CoC4N2H4Br2 (space group Cmmm)
functional: SOGGA11
largest on-site spin moment: 0.893 Bohr magnetons

Ba$_{2}$PbMnO$_{6}$ (space group P-3m1), parallel spins
functional: DFT (PBEsol)
largest on-site spin moment: 2.703 Bohr magnetons

NiAg$_{2}$Mn$_{2}$O$_{6}$ (space group R-3)
functional: PBEsol+SOC
remark: not the ground state
largest on-site spin moment: 2.761 Bohr magnetons
maximum magnitude of the site-projected orbital moment: 0.132 Bohr magnetons

ScInGaCrO$_{6}$ (space group R3)
functional: PBE0
largest on-site spin moment: 2.610 Bohr magnetons

MoMnCl5 (space group C2/c)
functional: DFT (PBEsol)
largest on-site spin moment: 4.082 Bohr magnetons

Cs$_{2}$RbCoO$_{6}$ (space group Fm-3m)
functional: rev-vdW-DF2
largest on-site spin moment: 1.502 Bohr magnetons

Mn$_{5}$HgS$_{4}$Se$_{2}$ (space group P3m1), at the lattice parameters of Cd$_{5}$HgS$_{4}$Se$_{2}$
functional: DFT (r2SCAN)
largest on-site spin moment: 4.536 Bohr magnetons

Ti2Co3Ni2Al3 (space group P4mm), at 6 GPa
functional: DFT (PBEsol)
remark: doubtful: the run may have ended in a false, metastable or unconverged electronic or spin state
largest on-site spin moment: 0.000 Bohr magnetons

MnPb$_{4}$ (space group Fmmm)
functional: DFT (PBEsol)
remark: not the ground state
largest on-site spin moment: 3.377 Bohr magnetons

CsErS$_{2}$ (space group R-3m)
functional: DFT (PBEsol)
largest on-site spin moment: 2.751 Bohr magnetons

Zn$_{2}$MnO$_{3}$ (space group P-3m1)
functional: DFT (r2SCAN)
largest on-site spin moment: 4.499 Bohr magnetons

CrGaF6 (space group R-3), on the lattice of CrAlF6
functional: RS-DDH
largest on-site spin moment: 2.857 Bohr magnetons

CdMoF$_{6}$ (space group R-3)
functional: DFT (PBEsol)
largest on-site spin moment: 1.231 Bohr magnetons

PuI$_{3}$ (space group P6$_{3}$/m)
functional: DFT (r2SCAN)
largest on-site spin moment: 5.101 Bohr magnetons

CrMnSb$_{2}$O$_{8}$ (space group Cmmm)
functional: hybrid DFT (HSE06)
largest on-site spin moment: 3.769 Bohr magnetons

wolframite-type FeNbO$_{4}$, under biaxial strain of -2% in the (001) plane
functional: LDA+U
largest on-site spin moment: 4.194 Bohr magnetons

PbMn2F6 (space group P-31m)
functional: DFT-LDA
largest on-site spin moment: 4.408 Bohr magnetons
E$_{MCA}$ (positive: easy axis, negative: easy plane): -0.032 meV/atom
MAE density (easy axis if positive): -0.336 MJ/m³
orbital moment m$_{orb}$ of the most strongly magnetic element: 0.005 Bohr magnetons

Sr$_{2}$CrTaO$_{6}$ (space group Fm-3m), ferromagnetic
functional: DFT (r2SCAN)
largest on-site spin moment: 2.765 Bohr magnetons

PrAgO3 (space group R-3c)
functional: DFT (PBEsol)
remark: doubtful: the run may have ended in a false, metastable or unconverged electronic or spin state
largest on-site spin moment: 0.000 Bohr magnetons

Mn$_{3}$WO$_{6}$ (space group R-3), uniaxial strain ε = -1% along [11-20]
functional: DFT (r2SCAN)
remark: not the ground state
largest on-site spin moment: 4.493 Bohr magnetons
strain energy E$_{s}$: 0.526 meV/atom
stress along the uniaxial loading direction (positive for tension): -1.313 GPa
experiment: unstrained Mn3WO6 (Ni3TeO6-type, R3): ordered moment 4.2 μB (for Mn, 5 K, neutron powder diffraction)

MgVO$_{3}$ (space group R-3), opposite spins on successive (10-10) layers
functional: DFT (PBEsol)
remark: doubtful: the cells may be in different spin or electronic states, so their differences needn't come from the stated change
largest on-site spin moment: 0.000 Bohr magnetons
ΔE with respect to the FM-initialized state: -29.19 meV per V atom

GdI3O9 (space group P21/c)
functional: PBEsol+SOC
largest on-site spin moment: 6.749 Bohr magnetons
maximum magnitude of the site-projected orbital moment: 0.015 Bohr magnetons

EuAgSF (space group P4/nmm)
functional: hybrid DFT (HSE06)
largest on-site spin moment: 6.706 Bohr magnetons

CrNiSi (space group Pnma), UUDD spin arrangement
functional: DFT-LDA
largest on-site spin moment: 0.852 Bohr magnetons